Al4SiC4 [No. 62], temperature: 300
functional: Boltzmann equation in r²SCAN+rVV10
mean lattice thermal conductivity in r2SCAN with dispersion forces at 300 K: 19.02 W/(m K)
lattice thermal conductivity in its worst direction at 300 K by the Boltzmann equation in r2SCAN: 16.90 W/(m K)
ratio of the best direction's lattice thermal conductivity to the worst's at 300 K by the Boltzmann equation in r2SCAN: 1.27
mean width of the phonons, as a share of their frequency, at 300 K by the Boltzmann equation in r2SCAN: 2.00 %
share of the lattice thermal conductivity that is tunnelling between modes at 300 K by the Boltzmann equation in r2SCAN: 4.00 %

permingeatite (Cu3SbSe4), temperature: 300
functional: Boltzmann equation in r²SCAN+rVV10
remark: without scattering by electrons
mean lattice thermal conductivity in r2SCAN with dispersion forces at 300 K: 4.72 W/(m K)
lattice thermal conductivity in its worst direction at 300 K by the Boltzmann equation in r2SCAN: 4.12 W/(m K)
ratio of the best direction's lattice thermal conductivity to the worst's at 300 K by the Boltzmann equation in r2SCAN: 1.22
experiment: thermal conductivity = 3.11 W/(m K) (polycrystal, 300 K, laser flash)

ordered MoSe0.5S1.5 [No. 11], temperature: 300
functional: Boltzmann equation in r²SCAN+rVV10
mean lattice thermal conductivity in r2SCAN with dispersion forces at 300 K: 40.62 W/(m K)
lattice thermal conductivity in its worst direction at 300 K by the Boltzmann equation in r2SCAN: 2.62 W/(m K)
ratio of the best direction's lattice thermal conductivity to the worst's at 300 K by the Boltzmann equation in r2SCAN: 25.93
mean width of the phonons, as a share of their frequency, at 300 K by the Boltzmann equation in r2SCAN: 0.22 %
share of the lattice thermal conductivity that is tunnelling between modes at 300 K by the Boltzmann equation in r2SCAN: 0.10 %

HgZn2Te3 [No. 44], temperature: 300
functional: Boltzmann equation in r²SCAN+rVV10
mean lattice thermal conductivity in r2SCAN with dispersion forces at 300 K: 2.12 W/(m K)
lattice thermal conductivity in its worst direction at 300 K by the Boltzmann equation in r2SCAN: 1.83 W/(m K)
ratio of the best direction's lattice thermal conductivity to the worst's at 300 K by the Boltzmann equation in r2SCAN: 1.40
mean width of the phonons, as a share of their frequency, at 300 K by the Boltzmann equation in r2SCAN: 2.41 %
share of the lattice thermal conductivity that is tunnelling between modes at 300 K by the Boltzmann equation in r2SCAN: 3.50 %